Simulation summary

r2SCAN+U and HSE06 predicts that Co2O6ScSn (space group R3) has an electronic permittivity of 4.73, an ionic permittivity of 7.89, a refractive index of 2.17, a birefringence of 0.063, a reflectance below the gap of 0.137 and an electronic polarisability of 14.2 Å³ per formula unit. HSE06 + spin-orbit coupling predicts that electrons in the conduction band of Ba5Bi2O10 (space group Cc) has a Seebeck coefficient at 900 K (doping 1e+18 per cm³) of -572 μV/K, a Seebeck coefficient at 900 K (doping 1e+19 per cm³) of -375 μV/K, a Seebeck coefficient at 900 K (doping 1e+20 per cm³) of -186 μV/K and a Seebeck coefficient at 900 K (doping 1e+21 per cm³) of -33 μV/K. DFT (r2SCAN) predicts that LaO6SbSr2 (space group R-3) has an electron Frohlich coupling of 2.32, an electron polaron binding of 134 meV, an electron polaron mass of 0.72 m_e, a hole Frohlich coupling of 5.89 and a mean longitudinal polar phonon of 56 meV. DFT (r2SCAN) predicts that N2OSrW (space group Pca2_1) has a mean on site force constant (Sr) of 103 N/m, a mean on site force constant (W) of 604 N/m, a mean on site force constant (O) of 173 N/m and a mean on site force constant (N) of 293 N/m. hybrid DFT (HSE06) gives Ga2MgS4 (space group I-4) an electronic permittivity of 4.69, a refractive index of 2.17, a birefringence of 0.047, a reflectance below the gap of 0.136 and an electronic polarisability of 20.5 Å³ per formula unit. r2SCAN and r2SCAN+rVV10 gives Au2BaSe4Sn (space group C222_1) a static dielectric constant of 13.1. DFT (r2SCAN) gives GaLaO6Te (space group P-31c) (at 300 K) a median free path (heat carriers) of 26 nm, a median speed (heat carriers) of 2.9 km/s and a median lifetime (heat carriers) of 9.2 ps. r2SCAN+rVV10 predicts that chalcopyrite LiInSe2 (space group I-42d) (at 300 K) has a lattice thermal conductivity of 6.7 W/(m K), an isotopically pure lattice thermal conductivity of 6.9 W/(m K), a lattice thermal conductivity in 100 nm grains of 3.3 W/(m K), a lattice thermal diffusivity of 4.6 mm²/s, an isochoric heat capacity of 1.48 MJ/(m³ K) and a heat capacity weighted anharmonic linewidth percent of frequency of 1.1. As measured, LiInSe2 (Pna21) has a thermal conductivity of 4.9 W/(m K) (295 K). DFT (r2SCAN) predicts that KO6Te2Y (space group Pnma) has an electronic permittivity of 3.34, an ionic permittivity of 6.09, a refractive index of 1.83, a birefringence of 0.080, a reflectance below the gap of 0.086 and an electronic polarisability of 18.4 Å³ per formula unit. HSE06 + spin-orbit coupling gives mobile holes (h⁺) in CaO8P2Zn2 (space group P-1) (remark: The holes are so heavy that they may hop rather than move in bands, which the calculation assumes) a highest power factor over relaxation time (300 K) of 7.8 ×10¹⁰ W/(m K² s), a highest power factor over relaxation time (600 K) of 7.7 ×10¹⁰ W/(m K² s) and a highest power factor over relaxation time (900 K) of 8.3 ×10¹⁰ W/(m K² s). DFT (r2SCAN) gives AcHS (space group P63/mmc) (at 300 K) a lattice thermal conductivity (a) of 8.6 W/(m K), a lattice thermal conductivity (b) of 8.6 W/(m K) and a lattice thermal conductivity (c) of 7.7 W/(m K). DFT (r2SCAN) predicts that AlGaTe4Zn (space group I-4) (remark: signs depend on the cell's orientation) has a second-harmonic coefficient (d14) of 65.6 pm/V and a second-harmonic coefficient (d31) of -8.26 pm/V.